Formula & Symmetry & Case & Method & Remark & Result & observed \\
\hline
Ta3Pt4 & I4/mmm & - & DFT-r2SCAN & - & cell parameter a 3.365 Å; unit-cell parameter c 20.37 Å; density 19.05 g cm⁻³; mean NN distance 2.719 Å & - \\
CuRhTi$_{4}$ & Cmmm, no. 65 & - & r²SCAN+SOC & - & ΔE$_{f}$ -0.4 eV per atom & - \\
LiCaRuGa3 & R3m & +0.75% biaxial strain in the (0001) plane & DFT-r2SCAN & - & strain component in the direction normal to (0001) -0.450 % & - \\
SnCoGe & F$\bar{4}$3m, no. 216 & - & PBEsol+DMFT & - & largest screened d-shell local moment in the paramagnetic phase 0.094 μ_B; largest instantaneous d-electron local moment 1.331 μ_B; m*/m$_{band}$ 1.222 & - \\
FeNi2Te4 & C2/m & at 10 GPa & rev-vdW-DF2 & - & mean atomic volume 18 Å^3/atom & - \\
BaSiS$_{3}$ & C2/m, no. 12 & - & MACE-MPA-0 (machine-learned potential) & - & frequency of the lowest Γ-point optical mode (negative values denote imaginary frequencies) 48.02 cm^-1 & - \\
Sn$_{2}$CN$_{4}$ & Aea2, no. 41 & +2.4% uniaxial strain along [001], other dimensions held & DFT-HSE06 & - & theoretical lowest direct bandgap 2.850 eV & - \\
AlGa$_{4}$P$_{5}$ & R3m, no. 160 & - & DFT-PBEsol & - & transverse elastic wave velocity in the polycrystal 3.683 km/s; θ$_{D}$ from elastic constants 447.1 K & - \\
NiZr$_{3}$ & P4/mmm, no. 123 & - & MACE-MPA-0 (machine-learned potential) & without LO-TO splitting & top zone-centre optical mode 154 cm^-1 & - \\
La$_{2}$MgGeO$_{6}$ & R$\bar{3}$, no. 148 & at 5 GPa & evGW0@r²SCAN & - & theoretical lowest direct bandgap 7.667 eV & - \\
Ga$_{2}$SSe$_{2}$ & I4$_{1}$md, no. 109 & - & DFT (LDA) & - & harmonic mean of the directional hole effective masses 0.355 m₀ & - \\
GaCu$_{2}$Rh & P4/mmm, no. 123 & +3% uniaxial strain along [110], other dimensions held & DFT-r2SCAN & - & frequency of the lowest Γ-point optical mode (negative values denote imaginary frequencies) 136.4 cm^-1 & - \\
MoW$_{4}$Nb & C2/m, no. 12 & +3% uniaxial strain along [010] & DFT-PBEsol & - & mean atomic volume 16 Å^3/atom & - \\
Ti$_{3}$HfC$_{2}$N$_{2}$ & Pmmm, no. 47 & - & DFT-HSE06 & - & theoretical bandgap energy 0.0 eV & - \\
BeCdSi2As4 & I-4 & - & WC & - & ΔE$_{f}$ -0.1 eV per atom & - \\
CaSO4 & Pmn21 & - & DFT-r2SCAN & - & mean atomic volume 13 Å^3/atom & CaSO4 (Cmcm): volume 12.71 Å³/atom (diffraction) \\
NbTi$_{2}$Si$_{2}$ & P4/mbm, no. 127 & +1.5% uniaxial strain along [110] & DFT-HSE06 & without LO-TO splitting & top zone-centre optical mode 472 cm^-1 & - \\
Hg$_{2}$MgSSe$_{2}$ & Cmc2$_{1}$, no. 36 & - & DFT-r2SCAN & - & electron band mass 0.10 m₀ & - \\
GaIn$_{5}$S$_{8}$ & I$\bar{4}$, no. 82 & -2% uniaxial strain along [110] & r²SCAN+D3(BJ)-ATM & - & electronic density of states near the Fermi level (within about 0.4 eV) 0.205 states/eV per atom; E$_{strained}$ − E$_{unstrained}$ -0.825 meV atom⁻¹; stress along the uniaxial loading direction (positive for tension) 0.025 GPa & - \\
Nb$_{4}$CN & I$\bar{4}$m2, no. 119 & - & DFT-PBEsol & - & frequency of the lowest Γ-point optical mode (negative values denote imaginary frequencies) 153.5 cm^-1 & - \\
Ca2NiRh & Immm & - & DFT (LDA) & - & mean atomic volume 18 Å^3/atom & - \\
YSm$_{3}$O$_{4}$Br$_{4}$ & I4mm, no. 107 & - & DFT-HSE06 & doubtful: it relaxed to a cell whose proportions differ from the given one's by over 8% & highest spin magnetic moment among all atomic sites 4.890 μ_B; ΔH$_{mix}$ relative to SmOBr (P4/nmm) and YOBr (P4/nmm) 1.314 meV atom⁻¹ & - \\
Cu$_{4}$RhCa & F$\bar{4}$3m, no. 216 & - & DFT-r2SCAN & - & λ$_{e}$-ph 0.227; conduction-electron mean free path at 300 K 7.593 nm & - \\
RhZrHf$_{2}$ & P4/mmm, no. 123 & -1.6% uniaxial strain along [110] & DFT-HSE06 & - & mean atomic volume 20 Å^3/atom & - \\
HfYN$_{2}$ & R$\bar{3}$m, no. 166 & - & DFT (LDA) & - & ΔE$_{f}$ -2.2 eV per atom & - \\
Zr$_{2}$TiS$_{2}$Se$_{4}$ & C2/m, no. 12 & +1.5% biaxial strain in the (010) plane & GFN1-xTB (tight binding) & doubtful: it relaxed to a cell whose proportions differ from the given one's by over 8%; without LO-TO splitting & top zone-centre optical mode 288 cm^-1 & - \\
GaCr$_{4}$ & I4/m, no. 87 & - & DFT-PBEsol & - & electronic density of states near the Fermi level (within about 0.2 eV) 0.702 states/eV per atom; polycrystalline shear modulus in the Voigt-Reuss-Hill approximation 124.5 GPa; Hill Young's modulus E$_{H}$ 319.2 GPa; elastic stiffness c11 406.5 GPa; elastic stiffness c12 149.1 GPa; elastic stiffness c13 167.3 GPa & - \\
Y$_{2}$GaBP$_{4}$ & Pm, no. 6 & - & LAK & - & electronic density of states near the Fermi level (within about 0.2 eV) 0.148 states/eV per atom & - \\
SnPd$_{3}$ & Pmmn, no. 59 & - & DFT-PBEsol & - & frequency of the lowest Γ-point optical mode (negative values denote imaginary frequencies) 69.94 cm^-1 & - \\
PbCdNa$_{2}$O$_{4}$ & I$\bar{4}$2m, no. 121 & - & DFT-HSE06 & - & mean atomic volume 17 Å^3/atom & - \\
InCuZr & F$\bar{4}$3m, no. 216 & - & DFT-PBEsol & - & electronic density of states near the Fermi level (within about 0.2 eV) 0.156 states/eV per atom; ⟨v$_{F}$⟩ 2.777 10⁵ m/s; polycrystalline shear modulus in the Voigt-Reuss-Hill approximation 60.02 GPa; Hill Young's modulus E$_{H}$ 152.7 GPa; elastic stiffness c11 203.8 GPa; elastic stiffness c12 65.27 GPa & - \\
SnTa$_{2}$ & P6$_{3}$/mmc, no. 194 & - & HSEsol+SOC & without LO-TO splitting & top zone-centre optical mode 224 cm^-1 & - \\